First-principles data

Experiment gives CrN (Fm-3m) an ordered moment of 2.4 μB (for Cr, in the orthorhombic phase below the Néel point, by neutron diffraction). We ran r2SCAN meta-GGA on rock-salt CrN (remark: not the ground state) and found that its electronic DOS in a window of about ±0.4 eV centered on the Fermi energy is 0.485 states/eV per atom, its near-EF spin polarization is 84.80 % and its largest on-site spin moment is 2.620 μB. We ran r2SCAN+rVV10 on the (110) surface of Fe1 Hf1 Mg1 Sc1 (P4mm, no. 99) (6.5 Å thin film) and found that its workfunction is 3.86 eV. When the neutral Ga vacancy (V_Ga) (next to 3 Ga, 3 Hf and 8 Pd) in Ga2 Hf1 Pd3 (P-3m1, no. 164) (supercell of 36 atoms) is calculated with HSE06 hybrid DFT, the electronic DOS in a window of about ±0.4 eV centered on the Fermi energy is 0.337 states/eV per atom. When Al4 C6 Hf2 Zr1 (R-3m, no. 166) is calculated with DFT-LDA, the electronic DOS in a window of about ±0.4 eV centered on the Fermi energy is 0.138 states/eV per atom. We ran DFT (PBEsol) on the (010) surface of Ge1 Ni1 P3 (Cc, no. 9) (21.1 Å thin film) and found that its workfunction is 4.53 eV. When Co4 Cr1 Ge4 Mn7 (P-43m, no. 215) is calculated with LDA (VWN) (remark: doubtful: it includes the strain energy of another functional's geometry), the excess enthalpy over a mechanical mixture of F-43m Cr2CoGe and F-43m Mn2CoGe is -11.40 meV atom⁻¹. We ran HSE06 hybrid DFT on As substituting for Pt (As_Pt) in L12 TiPt3 (substituted fraction x = 1/24) and found that its substitutional energy is 3.08 eV. When the (100) surface of Ag2 Ge1 S2 Te1 (Imm2, no. 44) (6.2 Å thin film) is calculated with r2SCAN+SOC (remark: doubtful: it includes the strain energy of another functional's geometry), the surface formation energy is 0.33 J/m². When Co1 Fe3 Ni6 Pt4 (Pm, no. 6) is calculated with HSE06 hybrid DFT (remark: doubtful: it includes the strain energy of another functional's geometry), the heat of formation is -0.19 eV/atom. When Nb3Ir5 (Amm2) is calculated with DFT (PBEsol), the heat of formation is -0.54 eV/atom. We ran MN15 on F5 Ga1 Sn1 (C2/c, no. 15) and found that its calculated widest DOS gap near the Fermi level EF is 6.682 eV and its calculated HOMO-LUMO gap is 6.682 eV. When the neutral Nb vacancy (V_Nb) (site 4 of 6) in Nb14 Rh1 W1 (Cmmm, no. 65) (relative to the pure elements, supercell of 32 atoms) is calculated with HSE06 hybrid DFT (remark: doubtful: it includes the strain energy of another functional's geometry), the E_form is 3.76 eV. When La2RhSn4 (Amm2) is calculated with DFT (PBEsol), the atomic volume is 26.0 Å3/atom. We ran DFT (PBEsol) on the (010) surface of Ti2WCo3Ge3 (Amm2) (20.9 Å film) and found that its electronic DOS in a window of about ±0.2 eV centered on the Fermi energy is 0.827 states/eV per atom, its near-EF spin polarization is -10.89 % and its largest on-site spin moment is 1.008 μB. We ran DFT-LDA on S2 Se1 Te5 V2 W2 (Cm, no. 8) and found that its electronic DOS in a window of about ±0.4 eV centered on the Fermi energy is 0.551 states/eV per atom. When the neutral vanadium vacancy (Vac_V) in Al1 O4 V1 (Pnc2, no. 30) (supercell of 24 atoms) is calculated with r2SCAN meta-GGA, the net spin magnetization integrated over the cell is 5 μB and the largest on-site spin moment is 0.821 μB.